{"formula": "Th3P4-type La3S4", "xc": "r²SCAN+D3", "bulk modulus K [GPa]": 83, "expt.": "bulk modulus 74 GPa"}
{"formula": "red bronze KMo3O9", "xc": "vdW-DF-cx", "μ_spin(Mo) [μ_B]": 0.00}
{"formula": "wolframite-type indium niobate", "xc": "BLYP", "bulk modulus K [GPa]": 151, "expt.": "bulk modulus 179 GPa (wolframite)"}
{"formula": "BaIn2O4", "sg": "P2_1/c", "xc": "HSEsol", "mean atomic volume [Å³ per atom]": 14.3, "expt.": "volume 14.68 Å³/atom (diffraction)"}
{"formula": "orthorhombic LuFeO3", "xc": "r²SCAN+U", "mean atomic volume [Å³ per atom]": 11.0, "expt.": "volume 10.94 Å³/atom (diffraction)"}
{"formula": "cerium hexaboride (CeB6)", "sg": "Pm-3m", "xc": "vdW-DF2", "bulk modulus K [GPa]": 159, "expt.": "bulk modulus 166 GPa (CaB6 type)"}
{"formula": "Rb3Ti3O(PO4)3(P2O7)", "sg": "Pca2_1", "xc": "RPBE", "mean atomic volume [Å³ per atom]": 14.9}
{"formula": "monoclinic aluminum molybdate", "xc": "r²SCAN+rVV10", "a-axis length [angstrom]": 15.304, "lattice parameter b [angstrom]": 8.938, "unit-cell edge length c [angstrom]": 15.250, "beta [°]": 109.42}